CHGNet 0.3.0 (machine-learned potential) predicts that Ni2In3 (No. 164) (+1.2% [0001] uniaxial strain) has a V/N of 18 A^3/atom. When unstrained Ni2In3 (P-3m1) is measured, the volume is 17.65 Å³/atom (diffraction).
TM predicts that BaIrSiO6 (No. 149) (lattice fixed to that of BaIrGeO6) has a D(E) averaged from about 0.2 eV below to about 0.2 eV above E_F of 0.388 states/eV per atom, a spin polarisation near the Fermi level of 31.39 % and a largest atomic spin magnetic moment of 1.293 Bohr magnetons.
HSE06 predicts that PbTi2SnO6 (Fm-3m) (at 8 GPa) has a theoretical E_g (direct) of 2.249 eV.
SOGGA11 predicts that CoGaB2O6 (No. 148) (collinear AFM, moments changing sign from one (0001) plane to the next) has a net magnetization of 0.0 μB per atom.
r2SCAN+rVV10 predicts that Ti5Co2 (No. 15) (+2% [010] uniaxial strain) has a V/N of 15 A^3/atom.
PBEsol+DMFT predicts that RuNi3Cu4 (No. 35) has a theoretical energy gap of 0.0 eV.
r2SCAN+D3(BJ) gives C4H9N7 (No. 11) (pressure: 8 GPa) a CBM effective mass of 2.27 mₑ.
MS2 predicts that VMoP2 (No. 156) (remark: doubtful: it includes the strain energy of another functional's geometry) has a ΔE relative to the P63/mmc configuration of 44.78 meV per atom.
HSEsol predicts that Zr2RuGe2 (No. 127) has a theoretical energy gap of 0.0 eV.
PET-OMat-S (machine-learned potential) predicts that Hf4MnFe3 (P4/mmm) (at 2 GPa) has a V/N of 15 A^3/atom.
rVV10 gives UNTe (No. 129) a ΔH_f of -1.4 eV/atom.
MACE-MPA-0 (machine-learned potential) predicts that LaBiO3 (No. 164) has a V/N of 16 A^3/atom.
MN15 predicts that Rb4CuAu3O8 (No. 8) (pressure: 2 GPa) has a theoretical energy gap of 4.5 eV.
PET-MAD-S 1.6+D3(BJ) (machine-learned potential) predicts that delta-K3AlF6 (Fm-3m starting geometry) has a V/N of 15 A^3/atom.
PBEsol gives BaSn (No. 166) a theoretical energy gap of 0.0 eV.
PET-OMat-S+D3(BJ) (machine-learned potential) gives LiCuAg2Cl4 (Pmm2) a ΔE relative to the I-42m configuration of -0.832 meV per atom.
SevenNet-l3i5 (machine-learned potential) predicts that ZrHfCrC (No. 187) (remark: without LO-TO splitting) has a highest phonon wavenumber at q = 0 (without LO–TO splitting) of 578 cm⁻¹.
PBEsol gives Ba4Ga3Ge (No. 25) a D(E) averaged from about 0.2 eV below to about 0.2 eV above E_F of 1.053 states/eV per atom.
r²SCAN gives Au6In5 (No. 12) (-3% [100] uniaxial strain) a lattice parameter along the a axis of 27.93 Å, a unit cell dimension b of 4.542 Å, a cell parameter along the c axis of 3.668 Å, a ρ of 12.56 g/cm^3, a mean nearest-neighbour distance of 2.736 Å and a minimum first-shell coordination distance d_min of Au of 2.729 Å.
PBEsol predicts that Ti8Co3Cu (C222) has a D(E) averaged from about 0.4 eV below to about 0.4 eV above E_F of 1.447 states/eV per atom.
SOGGA predicts that Nb4Cu3 (No. 139) has a V/N of 15 A^3/atom.
AM05 predicts that CsCl-type RhAl ((110) plane strained biaxially by +2%, remaining dimensions unchanged) has a D(E) averaged from about 0.2 eV below to about 0.2 eV above E_F of 0.343 states/eV per atom and a mean magnitude of the group velocity on the Fermi surface of 4.942 10⁵ m/s.
r²SCAN gives Cu5Hg (Cmmm) a Debye temperature derived from elastic moduli of 272.9 K.
r²SCAN predicts that CaPd2SiP (I4mm) (+1% uniaxial strain along [100]) has a V/N of 17 A^3/atom.
HSEsol predicts that Ni3Cd (No. 25) has a net magnetization of 0.5 μB per atom.
optPBE-vdW gives CaGa (No. 62) a ΔH_f of -0.5 eV/atom.
HSE06 gives MgZr3As (No. 221) a V/N of 25 A^3/atom.
PBEsol gives wurtzite CdO a ρ of 6.543 g/cm^3, a mean nearest-neighbour distance of 2.192 Å, a lattice parameter along the a axis of 3.637 Å, a cell parameter along the c axis of 5.688 Å and a ⟨d⟩ from the Cd site to its 4 NNs of 2.198 Å. In the lab, CdO (cubic, Fm-3m) shows a density of 8150 kg/m³ (298 K).
r2SCAN+rVV10 predicts that WOCl2 (No. 12) (pressure: 6 GPa) has a V/N of 17 A^3/atom.
r²SCAN gives SnPb2STe2 (No. 44) a theoretical energy gap of 0.4 eV.
PET-OMat-S (machine-learned potential) predicts that Pd2PtAl2 (No. 5) has a V/N of 16 A^3/atom.
PBEsol gives Ba2NbMoO6 (No. 225) (pressure: 10 GPa) (remark: not the ground state) a D(E) averaged from about 0.2 eV below to about 0.2 eV above E_F of 0.337 states/eV per atom and a spin polarisation near the Fermi level of 7.20 %.